When undoped ScCuO2 (3-layer polytype, R-3m) is measured, the optical gap is 3.88 eV (powder, UV-vis absorption spectra). HSE06 gives Cu-site Rh (Rh_Cu) in delafossite ScCuO₂ (R3̄m) (1 of 13 replaced) (remark: doubtful) a computed largest Eg near the Fermi energy of 1.657 eV, a computed energy gap between occupied and unoccupied states of 1.383 eV, a total spin magnetic moment of the cell of 0.000 μB and a maximum site-projected spin moment of 0.000 μB. HSE06 gives Cd₆Se₅Te (Pmm2) a computed largest Eg near the Fermi energy of 1.211 eV and a computed energy gap between occupied and unoccupied states of 1.211 eV. HSE06 predicts that Sb-site Si (Si_Sb) in ordered AlSb₀.₇₅P₀.₂₅ (P4̄3m) (x_Si = 4.17%) has a computed largest Eg near the Fermi energy of 1.385 eV and a computed energy gap between occupied and unoccupied states of 0.000 eV. HSE06 gives Sb-site Si (Si_Sb) (site 2 of 2) in Ga₂Al₃P₃Sb₂ (Cm) (1 of 6 replaced) a computed largest Eg near the Fermi energy of 0.958 eV and a computed energy gap between occupied and unoccupied states of 0.000 eV.